Computed values

crystal; space group; case; functional; remark; result; lab value
cubic CoO; No. 225; -; DFT-r2SCAN; not the ground state; "density 6.631 g/cm³; mean distance to the nearest neighbour 2.109 Å; lattice constant a 4.218 Å; mean distance from the Co site to its 6 nearest neighbours 2.109 Å"; density 6.4 g/cm³ (CoO(I), NaCl structure), a = 4.28 Å (rock salt)
WGd6O12; No. 148; -; PBE+U; -; formation energy -3.61 eV per atom; WGd6O12 (phase not stated): formation enthalpy -6410.3 kJ/mol (298 K)
Ba2SrPb3O9; Cmmm; -; DFT-PBE; doubtful; density of states within about 0.4 eV of the Fermi level 0.086 states/eV per atom; -
MgZn3Se4; Cm; -; DFT-PBE; -; mean distance from the Se site to its 4 nearest neighbours 2.515 Å; -
Bi2MnTe4; No. 166; +3% biaxial strain in the (0001) plane, other dimensions held; DFT (LDA); -; largest spin moment on one atom 4.666 μB; unstrained Bi2MnTe4 (R-3m): ordered moment 4.04 μB (for Mn, 10 K, neutron powder diffraction)
Li4ZrS3O; Cmc21; +1.6% uniaxial strain along [100]; PET-MAD-S 1.6 (machine-learned potential); -; "energy relative to the unstrained cell 0.732 meV/atom; uniaxial stress, positive in tension 0.856 GPa"; -
Co6FeMn; No. 123; -0.8% biaxial strain in the (110) plane; DFT-PBE; doubtful; net magnetic moment 0.91 μB per atom; -
Al5W; No. 182; -; DFT-PBEsol; -; density of states within about 0.4 eV of the Fermi level 0.178 states/eV per atom; -
TaSiC2; R3m; -; DFT-PBE; -; volume 12.4 Å³ per atom; -
Bi2Na3; No. 15; -; DFT-PBEsol; doubtful; density of states within about 0.2 eV of the Fermi level 0.294 states/eV per atom; -
Cu2TaTi; No. 25; -; SCAN; -; "density of states within about 0.2 eV of the Fermi level 0.686 states/eV per atom; mean Fermi velocity 3.602 10⁵ m/s"; -
Ti2HfBa3O9; No. 38; +2.4% uniaxial strain along [001]; DFT-HSE06; -; calculated band gap 4.20 eV; -
WSnLi2O6; No. 146; -; PBEsol0; -; calculated smallest direct gap 4.885 eV; -
SnHfO4; No. 113; -; MACE-MPA-0 (machine-learned potential); -; volume 12.6 Å³ per atom; -
CsBr2F; No. 123; -; revTPSS; -; volume 34.3 Å³ per atom; -
Ni; Im-3m; -; DFT (LDA); -; "density of states within about 0.2 eV of the Fermi level 1.875 states/eV per atom; mean Fermi velocity 2.377 10⁵ m/s; spin polarisation near the Fermi level -69.15 %; largest spin moment on one atom 0.586 μB"; Ni (Fm-3m): ordered moment 0.6 μB (for Ni, reduced to saturation at 0 K)
ordered Hf0.5Zr0.5O2; No. 7; -; DFT-PBE; -; calculated band gap 3.95 eV; -
ZrHfS2Se2; No. 164; +3% uniaxial strain along [1-100]; DFT (LDA); -; "energy relative to the unstrained cell 7.754 meV/atom; uniaxial stress, positive in tension 3.737 GPa"; -
V2MnCuSe7; No. 5; -; DFT-PBEsol; -; calculated band gap 0.00 eV; -
B8 MgTe; -; -; DFT-r2SCAN; -; "lowest optical phonon at the zone centre (negative if imaginary) 92.65 cm⁻¹; mean electronic relative permittivity 7.584; long-wavelength refractive index (mean over directions) 2.754"; -
AlFe3O6; No. 146; +1.6% uniaxial strain along [0001], other dimensions held; rigid-ion Morse (force field); -; "energy relative to the unstrained cell 2.734 meV/atom; uniaxial stress, positive in tension 5.902 GPa"; -
Zn2GeP2Cl2; No. 5; -; DFT-PBE; -; mean distance from the Cl site to its 3 nearest neighbours 2.671 Å; -
cubic perovskite FeSrO3; -; no spin; DFT-PBEsol; -; energy relative to the ferromagnetic start 922.5 meV per Fe atom; -
ordered Ba0.8Ca0.2O; No. 139; -0.8% biaxial strain in the (100) plane; rigid-ion Morse (force field); -; "energy relative to the unstrained cell 0.880 meV/atom; mean in-plane stress, positive in tension -0.917 GPa"; -